First-principles data

Crystal; Symmetry; System; measured; Theory; Remark; Result
HgTe; Pnma; carriers: electrons; -; HSE06 with spin-orbit coupling where it matters, at 300 K; -; density-of-states mass of the electrons in HSE06 0.83 mₑ
Sc₃Ti₄Ge₂N₁₀; P3̄m1; -; -; r2SCAN meta-GGA; -; net magnetic moment 0.00 μB/atom
Tc₇Ni; P6̄m2; spin-orbit: if heavy; -; isotropic Eliashberg theory in r²SCAN; -; superconducting temperature by isotropic Eliashberg theory 12.6 K
Li₆Zn₂In₄Ga₈Se₁₂S₅; P3̄m1; -; -; r²SCAN with independent particles and HSE06's gap, where absorption reaches 1 per μm; 0.50 eV above the gap; photon energy at which absorption reaches 1 per μm 1.77 eV
MoZn₃; Pm3̄m; -; -; DFT (PBEsol); -; net magnetic moment 0.00 μB/atom
Mn₅SiB₂; I4/mcm; -; saturation moment per atom 0.7664 μB (polycrystal, 5 K, SQUID magnetometry); r2SCAN meta-GGA; -; net magnetic moment 1.21 μB/atom
BaAl3; Cmcm; -; -; r2SCAN meta-GGA; -; formation energy -0.26 eV/atom
GdAgTi₂O₆; Pmn2₁; -; -; r2SCAN meta-GGA; the magnetic order is undecided; net magnetic moment 0.70 μB/atom